First-principles data

formula	space group	case	theory	computed E_gap [eV]	lab value
Cd2S5Se3Te2Zn8	C2, #5	-	DFT-HSE06	1.44	-
Ge3Te4	C2/m	(001) surface, 12.4 Å film	DFT-r2SCAN	0.00	-
AgAl7(11-20) slab	R-3m, #166	7.2 Å thick film	DFT-HSE06	0.00	-
MgNbTi2(110) slab	P4/mmm, #123	11.7 Å thick film	DFT-r2SCAN	0.00	-
SrAg4	I4/mmm	(100) surface, 8.6 Å film	HISS+SOC	0.00	-
Ga2NSc6(111) slab	Fm-3m, #225	10.0 Å thick film	DFT-HSE06	0.00	-
Ga2LaSc2	I4/mmm, #139	-	rMS-RPBEl	0.00	-
Ag3LaZn2	P6_3/mmc, #194	-	DFT-HSE06	0.00	-
ordered InP0.4As0.6	C2, #5	-	HLE16	0.47	InP0.4As0.6 (alloy, F-43m): band gap = 0.79 eV (film, 77 K, photoluminescence)
cadmium diarsenide (CdAs2)	P2_1/c, #14	-	DFT-HSE06	0.66	CdAs2 (I4122): band gap = 1.0 eV (298 K)
NbRu	P4/mmm	-	optB88-vdW	0.00	-
B2CRh2Y(100) slab	I4/mmm, #139	7.5 Å thick film	HSEsol	0.00	-
ScPtIn2	Cmcm	-	HSEsol	0.00	-
CoGaMnPt	-	(110)-oriented film, approximately 8 Å thick	DFT-HSE06	0.00	-
Ge3La2Zn6(10-10) slab	P-62m, #189	6.6 Å thick film	DFT (LDA)	0.00	-
LaMg2Zn2	I4/mmm, #139	-	HSE12	0.00	-
C3Ta2W	I4/mmm, #139	-	HSE03	0.00	-
NiYZn3(010) slab	P2_1/m, #11	8.0 Å thick film	DFT-HSE06	0.00	-
Y3RhPd2InSn2	Amm2	(110) surface, 3.6 Å film	DFT-HSE06	0.00	-
Hf2NiZr(110) slab	P4/mmm, #123	4.5 Å thick film	DFT-HSE06	0.00	-
Bi2Hg(10-10) slab	P-3m1, #164	11.7 Å thick film	HISS+SOC	0.00	-
TiW(110) slab	Cmme, #67	3.9 Å thick film	DFT-r2SCAN	0.00	-
Ir2RuW3(101) slab	P4/mmm, #123	5.4 Å thick film	TM	0.00	-
Ge5SeS5	P1	-	DFT-PBEsol	0.00	-